According to r2SCAN+D3(BJ), CsTlF2 (space group P4/mmm, no. 123) has a volume of 24.1 Å³/atom. At the PET-OMAD-S (machine-learned potential) level, V4AlSiC2 (space group Pm, no. 6) (external pressure of 20 GPa) shows a volume of 10.4 Å³/atom. According to LDA, Hf3SnO8 (space group Amm2, no. 38) (under biaxial strain of +3.6% in the (001) plane) has a volume of 11.3 Å³/atom. At the PBEsol level, Sc2InN3 (space group I4/mmm) (+1.5% uniaxial strain along [110]) shows a volume of 11.7 Å³/atom. According to PBEsol, γ-TiH (space group P4_2/mmc, no. 131) has a volume of 9.7 Å³/atom. At the PBE+D3 level, Cd2STe (space group P3m1, no. 156) shows a volume of 30.2 Å³/atom. According to GFN1-xTB (tight binding), Sn5Ge3Si2 (space group Cm, no. 8) has a volume of 27.9 Å³/atom. According to PBEsol, In5N3As2 (space group I-4m2, no. 119) has a volume of 20.3 Å³/atom. At the PBE level, Mn3Sn (space group P63/mmc) (spins ferromagnetic) shows a volume of 14.1 Å³/atom. According to r2SCAN, CaAl2HfO6 (space group P4/mmm, no. 123) has a volume of 9.6 Å³/atom. According to PBE, Zr2Ag (space group I4/mmm, no. 139) (-1% [100] uniaxial strain) has a volume of 21.4 Å³/atom. As measured, unstrained Zr2Ag (I4/mmm) has a volume of 21.08 Å³/atom (diffraction). According to PBE, Hg2AsF (space group P-6m2, no. 187) (under biaxial strain of +0.75% in the (0001) plane) has a volume of 24.9 Å³/atom. At the SevenNet-0 (machine-learned potential) level, ZrVRuSi2 (space group I-4m2, no. 119) shows a volume of 15.3 Å³/atom. At the PBEsol level, Sr2TiN2Br2 (space group I4/mmm) (at 10 GPa) shows a volume of 16.9 Å³/atom. At the PET-OMat-S (machine-learned potential) level, In2GaSb3 (space group P3m1, no. 156) shows a volume of 34.4 Å³/atom. At the PBE level, SnWO5 (space group Pm) (at 4 GPa) shows a volume of 13.4 Å³/atom. At the PBEsol+D3(BJ) level, A7 Sb shows a volume of 28.0 Å³/atom. As measured, it has a volume of 29.99 Å³/atom (78 K, diffraction). According to PBEsol, ZrGeO4 (space group Pmn21) has a volume of 11.1 Å³/atom. As measured, ZrGeO4 (I41/a) has a volume of 10.41 Å³/atom (diffraction). At the MACE-MPA-0 (machine-learned potential) level, Sr2HfZrO6 (space group Pmm2, no. 25) shows a volume of 14.6 Å³/atom. At the GFN1-xTB (tight binding) level, In2PAs (space group P-4m2, no. 115) shows a volume of 27.2 Å³/atom. At the PET-OMat-S (machine-learned potential) level, Zr3Ti5Si8 (space group Pmm2, no. 25) (external pressure of 2 GPa) shows a volume of 15.9 Å³/atom. According to PBE, Ni3AgCu2Bi2 (space group Pmm2, no. 25) (-0.8% [010] uniaxial strain) has a volume of 16.3 Å³/atom. At the PET-MAD-S 1.6 (machine-learned potential) level, InGa4AsSb4 (space group R3m, no. 160) (under biaxial strain of +1% in the (11-20) plane) shows a volume of 29.3 Å³/atom. According to PET-OMat-S (machine-learned potential), Sc2InAlN4 (space group R-3m, no. 166) (-1% [0001] uniaxial strain) has a volume of 11.1 Å³/atom.